Computed values

crystal & symmetry & case & experiment & method & remark & result \\
\hline
InGa2NSbAs & Cm & - & - & r²SCAN+SOC & - & theoretical band gap 0.00 eV \\
Au8NiMnSc2 & I4/mmm & - & - & r²SCAN+rVV10 & - & atomic volume 17.0 Å3/atom \\
AgGdO2 & R-3m & - & - & SevenNet-0 (machine-learned potential) & - & lowest zone-centre optic mode frequency (negative when imaginary) 75.79 cm-1 \\
Ga4CdP4Se & R3m & under uniaxial strain of -0.5% in the [0001] direction & - & GGA-PBEsol & doubtful & static ε_r 12.8 \\
GeSn6C & P3m1 & +1.2% biaxial strain parallel to (0001) & - & r²SCAN & - & lowest zone-centre optic mode frequency (negative when imaginary) 30.37 cm-1 \\
ordered Cd0.25Zn0.75O & P-4m2 & +1% strain along [001], no Poisson relaxation & Cd0.25Zn0.75O (alloy, P63mc): band gap 2.46 eV (film, near-band-edge luminescence) & GGA-PBEsol & - & theoretical E_g^dir 0.170 eV \\
Cs2NaIrCl6 & Fm-3m & +0.8% uniaxial strain along [110] & - & r²SCANh & - & theoretical E_g^dir 2.819 eV \\
Y2Ir2In & Immm & +1.5% biaxial strain in the (100) plane & - & GGA-PBEsol & without LO-TO splitting & top zone-centre optical mode 193 cm-1 \\
PbPd2Mn & Fm-3m & - & - & r²SCAN+rVV10 & - & net magnetization 1.11 μB per atom \\
Cu3Ge & I4/mmm & - & - & HSE & - & density of electronic states g(E) within roughly 0.2 eV on either side of the Fermi level 0.203 states/eV per atom; average band velocity magnitude at E_F 9.977 10⁵ m/s \\
WPbBaO6 & P312 & external pressure of 4 GPa & - & GGA-PBEsol & - & theoretical E_g^dir 1.453 eV \\
wurtzite BP & P63mc & -2% biaxial strain in the (0001) plane & unstrained BP (F-43m): band gap 2.0 eV (300 K) & GFN1-xTB (tight binding) & - & theoretical band gap 2.43 eV \\
In2PAs & P3m1 & -2.4% biaxial strain in the (0001) plane & - & OFR2 & - & theoretical E_g^dir 0.279 eV \\
ZnLuMg & P-62m & - & - & HSE & - & theoretical band gap 0.00 eV \\
GaAlNP & Pmc21 & at 9 GPa & - & r²SCAN & - & largest Al–ligand distance in the first coordination shell 1.867 Å; ΔV/V_0 -6.022 % \\
Zn5MgO6 & P-3m1 & - & - & GGA-PBEsol & - & stiffness matrix element C13 120.0 GPa; stiffness matrix element C33 306.2 GPa; stiffness matrix element C44 64.39 GPa; Poisson's ratio from the Hill-averaged bulk and shear moduli 0.321; polycrystalline longitudinal sound velocity 6.610 km/s; S-wave velocity of the polycrystalline material 3.397 km/s \\
IrNaS2 & R-3m & - & - & PET-OMAD-S (machine-learned potential) & - & stiffness matrix element C44 27.14 GPa; Poisson's ratio from the Hill-averaged bulk and shear moduli 0.287; polycrystalline longitudinal sound velocity 4.371 km/s; S-wave velocity of the polycrystalline material 2.388 km/s; Debye temperature from elastic wave velocities 305.6 K \\
LiAgRh4 & Pmmm & [010]–[001] shear strain: +3.6% & - & HSE & - & lowest zone-centre optic mode frequency (negative when imaginary) 74.75 cm-1 \\
AlBN2 & Cm & +0.5% biaxial strain parallel to (100) & - & r²SCAN+rVV10 & - & E_strain 0.738 meV/atom; mean biaxial stress (tension positive) 2.939 GPa \\
LiCu & Pm-3m & - & - & r²SCAN & - & calculated density 4.750 g/cm³; average nearest-neighbor distance 2.520 Å; a 2.910 Å; average distance from the Cu site to its 8 nearest neighbors 2.520 Å \\
Mo2TaN3 & R32 & - & - & PET-MAD-S 1.6 (machine-learned potential) & - & atomic volume 10.3 Å3/atom \\
La2RbCsO4 & P-6m2 & - & - & GGA-PBEsol & - & stiffness matrix element C13 32.07 GPa; stiffness matrix element C33 105.1 GPa; stiffness matrix element C44 16.92 GPa; Poisson's ratio from the Hill-averaged bulk and shear moduli 0.307; polycrystalline longitudinal sound velocity 4.397 km/s; S-wave velocity of the polycrystalline material 2.321 km/s \\
HgBaNaSb & F-43m & at the lattice parameters of NaCaHgSb & - & HSE & - & theoretical E_g^dir 1.120 eV \\
black orthorhombic PbCsI3 & - & - & - & HSE & - & theoretical band gap 3.25 eV \\
CsK4H5 & C2/m & -1.5% biaxial strain in the (001) plane & - & MACE-MPA-0 (machine-learned potential) & - & E_strain 1.310 meV/atom; mean biaxial stress (tension positive) -0.582 GPa \\
NaLiMgS2 & P3m1 & - & - & TASK & - & m_e* 0.35 m0 \\
BiSrO3 & R-3 & - & - & DD-RSH-CAM & - & theoretical band gap 1.84 eV \\
TaSrP2O8 & C2/m & - & - & r²SCAN+D3(BJ)-ATM & - & ΔH_f -2.78 eV/atom \\
Al5N2P2As & R3m & -3% strain along [1-100], no Poisson relaxation & - & HLE17 & - & density of electronic states g(E) within roughly 0.2 eV on either side of the Fermi level 0.024 states/eV per atom \\
wurtzite ZnO & P6_3mc & [0001]–[11-20] shear strain: +1.5% & unstrained ZnO (P63mc): thermal conductivity 60 W/(m K) (ceramic, 298 K, 0.5% porosity), thermal conductivity 54 W/(m K) (single crystal, along c, 300 K); unstrained ZnO (wurtzite, P63mc): thermal conductivity 60 W/(m K) (in the basal plane) & GGA-PBEsol & - & lowest zone-centre optic mode frequency (negative when imaginary) 94.56 cm-1; lattice thermal conductivity at 300 K, averaged over x, y and z 47.31 W/m-K; κ_L (⊥ c, 300 K) 45.06 W/m-K; c-axis κ_lat at 300 K 51.83 W/m-K; lattice thermal conductivity (κ_xx + κ_yy + κ_zz)/3 at 300 K with one isotope per element 52.59 W/m-K \\
Ba2CuAl7 & P-4m2 & - & - & SevenNet-0 (machine-learned potential) & without LO-TO splitting & top zone-centre optical mode 294 cm-1 \\
Ti2SSeTe2 & Pm & - & - & HSE & - & density of electronic states g(E) within roughly 0.2 eV on either side of the Fermi level 0.209 states/eV per atom \\